Pt2P in P4/mmm
functional: SCAN
electronic density of states near the Fermi level (within about 0.4 eV): 0.336 states/eV per atom

PbY₂C in P6₃/mmc
functional: r2SCAN
K0: 80 GPa

MoWY₂Ge₂C in Cm, uniaxial strain ε = -1.5% along [001]
functional: r2SCAN
length of lattice vector a: 11.00 Å
unit-cell edge length b: 3.887 Å
cell length c: 7.054 Å
mass density: 8.106 g/cc
mean distance to the closest neighbouring atom: 2.344 Å
shortest bond length from Ge to its first coordination sphere: 2.578 Å

ZrSeTe in C2/m, uniaxial strain ε = +1.6% along [010]
functional: rev-vdW-DF2
V/N: 28.0 Å³/atom

AgMnTe2 in Cm
functional: r2SCAN
formation enthalpy: -0.29 eV per atom

Sc₄ZnAs₄S in R3m, -1.5% uniaxial deformation along [11-20], cell otherwise fixed
functional: HSE06
calculated energy gap: 1.90 eV

Ga₄RhRu₅Mn₂ in Cm, +3% (010) biaxial strain
functional: PBEsol+DMFT
remark: not the ground state
largest persistent d-electron local moment in the paramagnet: 3.140 Bohr magnetons
largest equal-time local magnetic moment of any d shell: 3.409 Bohr magnetons

HfCoSi in Pnma
functional: r2SCAN
electronic density of states near the Fermi level (within about 0.4 eV): 0.639 states/eV per atom

Ga₃InAsP₃ in Amm2
functional: r2SCAN
formation enthalpy: -0.42 eV per atom

PtLiRbF₆ in P312
functional: r2SCAN
length of lattice vector a: 5.246 Å
cell length c: 6.219 Å
mass density: 4.498 g/cc
mean distance to the closest neighbouring atom: 2.050 Å

Cd3SbBr3 in Pm-3m
functional: SCAN
V/N: 28.1 Å³/atom

Rh₆ScHf₃Y₂ in I4mm
functional: PBEsol
formation enthalpy: -0.88 eV per atom

Rb4MoS4 in P-43m
functional: PBEsol
remark: doubtful: the gap is so narrow that the bands may be inverted
electron effective mass m*: 0.92 mₑ

rock-salt SrO
functional: rigid-ion Morse (force field)
V/N: 17.0 Å³/atom
experiment: volume = 14.99 Å³/atom (diffraction)

PtS in P42/mmc, +1.5% biaxial strain in the (001) plane
functional: PET-OMAD-S (machine-learned potential)
remark: without LO-TO splitting
highest Γ-point phonon frequency: 457 cm^-1

Sr2Cr2O5 in Pmmm, spins ferromagnetic
functional: revTPSS
remark: doubtful
electronic density of states near the Fermi level (within about 0.2 eV): 0.620 states/eV per atom
spin polarization around the Fermi energy: 86.03 %
maximum site-projected spin moment: 2.513 Bohr magnetons

Pb₃STe₂ in P3m1
functional: HSE06
remark: doubtful: it includes the strain energy of another functional's geometry
formation enthalpy: -0.35 eV per atom

RuCrP in Pnma, pressure: 2.5 GPa
functional: PBEsol+DMFT
largest persistent d-electron local moment in the paramagnet: 3.063 Bohr magnetons
largest equal-time local magnetic moment of any d shell: 3.410 Bohr magnetons

AgSr₂Sb in Fm-3m
functional: PBEsol
V/N: 29.9 Å³/atom

Zn₃MgSr₄Ge₄ in Pmm2
functional: PET-OMat-S (machine-learned potential)
V/N: 25.8 Å³/atom

PtNi₂Ti in P4/mmm, +3% (001) biaxial strain
functional: r2SCAN
strain perpendicular to the (001) plane: -3.202 %

ScC₂ in C2/m
functional: PBEsol
length of lattice vector a: 4.759 Å
unit-cell edge length b: 4.676 Å
cell length c: 5.912 Å
mass density: 3.518 g/cc
mean distance to the closest neighbouring atom: 1.619 Å
interaxial angle β in the conventional cell: 98.19 °

OsWKO₆ in P312
functional: PET-OMat-S (machine-learned potential)
V/N: 16.2 Å³/atom

Mn₂PbF₆ in P-31m, (11-20)-layered antiferromagnetic order
functional: HSE06
net magnetic moment μ: 0.00 μ_B/atom